When PrAg3Sb2 in P-3m1 is calculated with DFT (PBEsol), the magnetization M is 0.35 μB per atom. When In2GaAlN4 in Imm2 is calculated with PBEsol+D3, the electron effective mass is 0.13 m_0. We ran LDA+SOC on La2BiAs in P4/mmm and found that its calculated electronic band gap is 0.00 eV. We ran DFT (PBEsol) on Pt3Cu2 in R-3m and found that its lowest ω_opt(Γ) (< 0 if imaginary) is 42.73 1/cm. We ran DFT (PBEsol) on CuAuSn8 in C222 (biaxial ε_∥ = -0.8%, (010) plane) (remark: doubtful) and found that its density of states N(E) averaged over approximately E_F ± 0.2 eV is 0.444 states/eV per atom. When Ca2Ir3As4 in P4mm (lattice parameters set to Ca2Co3As4 values) is calculated with BLYP, the density of states N(E) averaged over approximately E_F ± 0.2 eV is 0.380 states/eV per atom. We ran DFT (PBEsol) on Co2AuCu2In in P3m1 (pressurized to 16 GPa) and found that its calculated electronic band gap is 0.00 eV. Measurements on unstrained Cr3C2 (Pnma) find a volume of 9.02 Å³/atom (diffraction). When Cr3C2 (chrome carbide) in Cmcm (ε_[010] = +2.4%, uniaxial) is calculated with DFT (PBEsol), the cell volume per atom is 8.8 Å³/atom. We ran SOGGA on L21 TiCu2Al and found that its C44 is 114.8 GPa, its Poisson's ratio (Hill) is 0.306, its longitudinal sound velocity v_l (polycrystalline) is 6.158 km/s, its polycrystalline transverse sound velocity is 3.256 km/s and its Debye temperature from elastic constants is 459.1 K. We ran DFT (PBEsol) on NaLiZnS2 in P3m1 and found that its E_f is -1.08 eV atom⁻¹. When In3Ga4SbAs6 in R3m (biaxial ε_∥ = +1%, (0001) plane) is calculated with r2SCAN meta-GGA, the cell volume per atom is 26.5 Å³/atom. When CeZrSbO6 in P312 is calculated with SevenNet-l3i5 (machine-learned potential), the VRH shear modulus G is 46.81 GPa, the E_VRH is 123.1 GPa, the C11 is 227.7 GPa, the C12 is 119.3 GPa, the C13 is 77.25 GPa and the C33 is 105.2 GPa. When NbRu8 in I4/mmm is calculated with PET-MAD-S 1.6 (machine-learned potential), the lowest ω_opt(Γ) (< 0 if imaginary) is 125.5 1/cm. We ran HSE06+D3 on Na2H16SO12 in P-1 and found that its calculated E_g (direct) is 7.222 eV. We ran r2SCAN meta-GGA on Sn5S2SeTe2 in R-3m (biaxial ε_∥ = +1.6%, (0001) plane) and found that its unit-cell edge length a is 4.373 Å, its c-axis lattice parameter is 51.51 Å, its calculated density is 5.792 g/cm³, its avg. NN distance r_NN is 3.020 Å, its distance from tin to the closest atom in its first coordination shell is 2.953 Å and its largest Sn–ligand distance in the first coordination shell is 3.168 Å. We ran WC on In4Ga2AlP7 in R3m (ε_[1-100] = +1%, uniaxial) and found that its calculated E_g (direct) is 0.688 eV.